formula & symmetry & case & method & remark & result & measured \\
\hline
LiSrSb & No. 62 & - & a fit to the RPA's screening (on r2SCAN's bands) & - & inverse range of the screening 1.13 Å⁻¹ & - \\
CsCuTe$_{3}$ & No. 15 & - & HSE06 & - & magnetic moment 0.0 μB/atom & - \\
ScAlCO & No. 166 & temperature: 900, bands: hse06, carriers: electrons, doping: 19 & r2SCAN's bands fitted to HSE06's (with spin-orbit coupling) & - & band gap of the bands used, in HSE06 with spin-orbit coupling 1.19 eV & - \\
AgSnF$_{6}$ & No. 2 & - & PBEsol & - & largest atomic moment 0.56 μB; magnetisation 0.00 T; lead of parallel spins over the best other order -5 meV per magnetic atom & - \\
ZnBe$_{2}$Te$_{3}$ & No. 9 & (22-1) surface & r2SCAN+rVV10 & - & surface energy 0.7 J/m2 & - \\
Sc$_{4}$As$_{3}$Te & No. 65 & - & r2SCAN+rVV10 & - & magnetic moment 0.0 μB/atom & - \\
LuBiO$_{4}$ & No. 125 & - & HSE06 & - & formation energy -2.0 eV/atom & - \\
Fe$_{13}$Ga$_{3}$ & No. 221 & - & r2SCAN & - & mean ε2 of the transitions between bands from 800 to 2500 nm 35.1; mean absorption of a small sphere in water from 700 to 1350 nm 5.8 μm² per μm³; mean absorption of a small sphere in water from 400 to 700 nm 16.4 μm² per μm³ & - \\
SrGaGe & No. 194 & - & r2SCAN+rVV10 & - & formation energy -0.7 eV/atom & - \\
AgZnInSe$_{3}$ & No. 8 & temperature: 900, bands: hse06 & Boltzmann transport at a constant relaxation time (r2SCAN's bands fitted to HSE06's, with spin-orbit coupling) & - & Seebeck coefficient without doping at 900 K -332 μV/K & - \\
antiperovskite Co$_{3}$SnC & No. 221 & - & OFR2 & - & largest atomic moment 0.73 μB; magnetisation 0.48 T; size of the spin polarisation at Fermi level 32 %; lead of parallel spins over the best other order 25 meV per magnetic atom & - \\
Ba$_{2}$InSbSe$_{5}$ & No. 36 & - & PBEsol, harmonic & - & lowest optical phonon at Γ (negative if imaginary) by PBEsol 34 cm⁻¹; highest phonon at Γ without the LO shift by PBEsol 228 cm⁻¹; lowest phonon among the waves that double the cell (negative if imaginary) by PBEsol 22 cm⁻¹; most imaginary phonon (negative, or 0 if there is none) by PBEsol 0 cm⁻¹; top of the phonon spectrum by PBEsol 229 cm⁻¹; mean phonon frequency by PBEsol 109 cm⁻¹ & - \\
Ba$_{3}$MnTa$_{2}$O$_{9}$ & No. 164 & - & r2SCAN+U & - & shear modulus 80 GPa; Young's modulus 203 GPa & - \\
CaNi$_{2}$Al & No. 225 & - & r2SCAN & - & volume 15 Å³/atom & - \\
wurtzite GaN & No. 186 & (10-10) surface & r2SCAN+rVV10 & - & ionization potential 5.9 eV & GaN (P63mc): ionisation energy = 7.5 eV (p-type; sum of electron affinity and band gap) \\
Y$_{3}$ZrO & No. 221 & - & r2SCAN & - & volume 23 Å³/atom & - \\
orthorhombic inverse perovskite Sr$_{3}$SiO & - & (001) surface & r2SCAN & - & surface energy 0.7 J/m2 & - \\
Y$_{3}$ZrO$_{6}$ & No. 148 & - & r2SCAN+rVV10 & - & volume 14 Å³/atom & - \\
SrIr$_{2}$GaSi & No. 129 & (103) surface & r2SCAN & - & surface energy 1.4 J/m2 & - \\
chalcopyrite CdSnAs$_{2}$ & No. 122 & - & r2SCAN+rVV10 & - & density 5.65 g/cm³; energy above competing phases -52 meV/atom; cohesive energy 2.91 eV/atom & density = 5.72 g/cm³ (chalcopyrite) \\
alpha-LiAlO$_{2}$ & - & (10-14) surface & r2SCAN & - & surface energy 1.1 J/m2 & - \\
Y$_{3}$Ge$_{3}$Si$_{2}$ & No. 43 & - & r2SCAN, from the optical spectrum & - & plasma energy of the free electrons 2.63 eV & - \\
CaV$_{3}$O$_{8}$ & No. 11 & temperature: 300, grain: 50 & Boltzmann equation in PET-OMat, on a structure that the potential relaxed and DFT didn't & without scattering by spins & mean lattice thermal conductivity at 300 K by the Boltzmann equation in a learned potential 2.59 W/(m K); lattice thermal conductivity in its best direction at 300 K by the Boltzmann equation in a learned potential 4.05 W/(m K); lattice thermal conductivity in its worst direction at 300 K by the Boltzmann equation in a learned potential 1.43 W/(m K); ratio of the best direction's lattice thermal conductivity to the worst's at 300 K by the Boltzmann equation in a learned potential 2.82; mean lattice thermal conductivity with one isotope of each element at 300 K by the Boltzmann equation in a learned potential 2.60 W/(m K); lattice thermal conductivity along a at 300 K by the Boltzmann equation in a learned potential 1.50 W/(m K) & - \\
Hf$_{4}$SiN$_{2}$ & No. 63 & (131) surface & r2SCAN & - & surface energy 1.9 J/m2 & - \\
Zr$_{3}$Al$_{3}$C$_{5}$ & No. 194 & - & r2SCAN, with independent particles & - & film's extinction coefficient k at 365 nm 1.47; film's refractive index n at 365 nm 3.09 & - \\
CuCoS4 & P21/c & - & r2SCAN & - & density 4.63 g/cm³; energy above competing phases 35 meV/atom; cohesive energy 3.72 eV/atom; states at Fermi level 0.33 per eV per atom & - \\
Ag$_{2}$S & No. 19 & - & r2SCAN & - & volume 18 Å³/atom & Ag2S (P21/c): volume = 17.97 Å³/atom (diffraction) \\
Ba$_{3}$Au$_{2}$O & No. 63 & - & r2SCAN+rVV10 & - & calculated band gap 0.0 eV & - \\
FeB$_{2}$ & No. 62 & - & r2SCAN+rVV10 & - & magnetic moment 0.0 μB/atom & - \\
HfZr & P-6m2 & (21-31) surface & r2SCAN & - & surface energy 2.1 J/m2 & - \\
double perovskite LiBa$_{2}$ReO$_{6}$ & - & - & r2SCAN, Reuss's bound at 300 K & - & Reuss bulk modulus at 300 K by r2SCAN 86.1 GPa & - \\
Ti$_{7}$Al$_{6}$ & No. 166 & (11-26) surface & r2SCAN & - & surface energy 1.8 J/m2 & - \\